Task: estimate the DFT-HSE06 result for trigonal Zn₂Ag₂Sr₃P₄ (space group P3̄m1).
Answer: shear modulus (VRH average) 40.42 GPa, modulus of elasticity (Hill average) 99.73 GPa, second-order elastic constant C11 132.6 GPa, second-order elastic constant C12 43.29 GPa, second-order elastic constant C13 30.22 GPa and second-order elastic constant C33 97.91 GPa

Q: What does DFT-HSE06 give for monoclinic TaHf₂N₃ (space group C2/m)?
A: The calculated bandgap is 0.00 eV.

Q: What does DFT-r2SCAN give for trigonal Hg₄CdMgTe₆ (space group P3m1) ((0001) in-plane biaxial strain of +1.5%)?
A: The wavenumber of the lowest-lying optical phonon at the Brillouin zone centre (negative if imaginary) is 15.09 1/cm.

Q: What does DFT (LDA) give for monoclinic Ga₅InSe₆ (space group Cm)?
A: The formation energy per atom is -0.54 eV per atom.

Task: estimate the r²SCAN+rVV10 result for orthorhombic Ta₂O₅ (space group Cmmm) ((100) in-plane biaxial strain of +3.6%).
Answer: V/N 14.4 A^3/atom
In experiments on unstrained Ta2O5 (Pmmm), the volume is 12.73 Å³/atom (diffraction).

Q: What does DFT-HSE06 give for tetragonal GaNaGeO₄ (space group I4̄)?
A: The calculated bandgap is 5.20 eV.

Task: estimate the DFT-HSE06 result for hexagonal ScTlS₂ (space group P6₃/mmc).
Answer: calculated lowest direct bandgap 2.698 eV

Task: estimate the DFT (LDA) result for tetragonal TiTe (space group I4₁md) (cell parameters taken from HfTe).
Answer: calculated bandgap 0.00 eV

Task: estimate the DFT-HSE06 result for tetragonal MoGeSi (space group P4/mmm).
Answer: density of states within about 0.2 eV of the Fermi energy 0.056 states/eV per atom

Q: What does DFT-HSE06 give for tetragonal MgCu₂I₄ (space group I4̄2m)?
A: The average electron effective mass is 0.25 mₑ.

Task: estimate the DFT-HSE06 result for tetragonal AlCs₂F₅ (space group P4/mmm).
Answer: V/N 21.3 A^3/atom
When AlCs2F5 (Pmn21) is measured, the volume is 19.29 Å³/atom (295 K, diffraction).

Task: estimate the DFT-PBEsol result for tetragonal ordered Mg₀.₅Hg₀.₂₅Zn₀.₂₅Se (space group P4̄m2) (remark: without LO-TO splitting).
Answer: maximum zone-center phonon frequency (no LO-TO splitting) 322 1/cm